When La3NbO7 (Cmcm) (-4.5% uniaxial strain along [100]) is calculated with MACE-MPA-0 (machine-learned potential), the volume per atom is 15 Å3/atom. In the lab, unstrained La3NbO7 (Cmcm) shows a volume of 15.01 Å³/atom (diffraction). We ran r2SCAN meta-GGA on cubic perovskite PbZrO3 (remark: doubtful) and found that its harmonic mean of the directional hole effective masses is 1.585 m_0. We ran DFT-LDA on In3AlSb2Bi2 (Cm, monoclinic) and found that its volume per atom is 34 Å3/atom. We ran HSE06 hybrid DFT on a free-standing 2D crystal of Ge2SbScSe5 (ε_biax = -1% in plane) (remark: doubtful) and found that its electron affinity (EA) is 3.8 eV.